Computed values

Crystal & Space group & System & Method & Remark & Result & experiment \\
\hline
intermetallic Nb$_{2}$VMo & F$\bar{4}$3m, no. 216 & - & DFT-r2SCAN & - & calculated density 8.565 g/cm³; avg. NN distance r$_{NN}$ 2.757 angstrom; a-axis lattice constant 6.366 angstrom; average nearest-neighbor distance at the 8-coordinate V site 2.757 angstrom & - \\
rhombohedral AlLaO$_{3}$ & - & uniaxial strain ε = -1.2% along [1$\bar{1}$00] & DFT-PBEsol & - & volume per atom 10.8 A^3/atom & unstrained AlLaO3 (R-3c): volume = 10.85 Å³/atom (diffraction) \\
Zn$_{4}$Cd$_{4}$S$_{5}$Se$_{3}$ & P3m1, no. 156 & same cell size and shape as Mg$_{4}$Zn$_{4}$S$_{5}$Se$_{3}$ & SCAN+rVV10 & - & theoretical band gap E$_{g}$ 1.11 eV & - \\
ScLuNa$_{2}$SeS$_{3}$ & Pm, no. 6 & - & DFT-r2SCAN & - & E$_{form}$ -2.03 eV per atom & - \\
GaBNP & P3m1, no. 156 & - & DFT-PBEsol & - & lowest zone-centre optic mode frequency (negative when imaginary) 155.7 cm⁻¹; mean κ$_{lat}$ (T = 300 K) 137.2 W/m·K; lattice thermal conductivity perpendicular to the c axis at 300 K 159.7 W/m·K; κ$_{L}$,c(300 K) 92.19 W/m·K; Tr(κ$_{L}$)/3 at 300 K with zero isotopic mass variance 146.0 W/m·K & - \\
AlZnPO & Pca2$_{1}$, no. 29 & - & DFT-PBEsol & - & volume per atom 15.4 A^3/atom & - \\
zinc-blende SiGe & - & (110) plane strained biaxially by +2%, remaining dimensions unchanged & DFT (LDA) & - & theoretical direct band gap 1.088 eV & - \\
AlKSe$_{2}$O$_{8}$ & C2/m, no. 12 & - & DFT-PBEsol & - & static dielectric constant ε$_{0}$ 7.1 & - \\
Nb$_{4}$B$_{2}$SnP & P$\bar{6}$m2, no. 187 & - & DFT-r2SCAN & - & E$_{form}$ -0.72 eV per atom & - \\
intermetallic La$_{2}$Au & P$\bar{3}$m1, no. 164 & same cell size and shape as La$_{2}$Ir & DFT-HSE06 & doubtful & average band velocity magnitude at E$_{F}$ 2.405 10⁵ m/s & - \\
BeZnS2 & I-42d & - & DFT-PBEsol & - & static dielectric constant ε$_{0}$ 8.4 & - \\
ScGe$_{2}$SbSe$_{5}$ & Cm, no. 8 & - & DFT-r2SCAN & - & E$_{form}$ -0.66 eV per atom & - \\
strontium tin fluoride (SrSnF$_{6}$) & P312, no. 149 & - & DFT-PBEsol & - & bulk modulus B$_{0}$ 26 GPa & - \\
intermetallic NiPd$_{5}$Ag$_{2}$ & P2/m, no. 10 & same cell size and shape as Pd$_{5}$PtAg$_{2}$ & DFT-PBEsol & without LO-TO splitting & highest-frequency Γ mode without LO–TO splitting 224 cm⁻¹ & - \\
Ga$_{5}$InBAs$_{7}$ & R3m, no. 160 & uniaxial strain ε = -3% along [0001] & DFT-r2SCAN & - & volume per atom 21.9 A^3/atom & - \\
intermetallic CoNiAg & Imm2, no. 44 & same cell size and shape as CoNiCu & PBEsol+DMFT & - & maximum PM-phase persistent d-shell moment 1.143 Bohr magnetons; maximum equal-time d-shell moment 1.661 Bohr magnetons; quasiparticle mass enhancement factor m*/m$_{b}$ 2.768 & - \\
intermetallic Ta$_{6}$Zn$_{2}$AlIn$_{3}$ & I4mm, no. 107 & - & DFT-HSE06 & - & density of electronic states g(E) within roughly 0.4 eV on either side of the Fermi level 0.310 states/eV per atom & - \\
La$_{2}$NCl & R$\bar{3}$m, no. 166 & - & DFT-HSE06 & - & lowest zone-centre optic mode frequency (negative when imaginary) 109.4 cm⁻¹ & - \\
SnPb3F4Br4 & Cm & +1.6% uniaxial strain along [010] & DD-RSH-CAM+SOC & - & theoretical direct band gap 3.450 eV & - \\
MnFe7N2 & I4/mmm & - & DFT-r2SCAN & - & net magnetic moment μ 2.26 μB per atom & - \\
TiCuCoAl & F-43m & - & PET-OMat-S (machine-learned potential) & - & bulk modulus B$_{0}$ 155 GPa & - \\
ordered Cd$_{0.5}$Hg$_{0.5}$Se$_{0.25}$S$_{0.25}$Te$_{0.5}$ & Pm & - & Stillinger-Weber (force field) & - & volume per atom 29.9 A^3/atom & - \\
intermetallic MgCd$_{2}$Ir$_{9}$ & Imm2, no. 44 & - & MACE-MPA-0 (machine-learned potential) & - & polycrystalline shear wave velocity 2.226 km s⁻¹; Debye characteristic temperature from elastic data 299.9 K & - \\
magnesium cadmium zinc telluride (Mg$_{2}$Cd$_{4}$ZnTe$_{7}$) & R3m, no. 160 & - & DFT-HSE06 & - & theoretical direct band gap 1.819 eV & - \\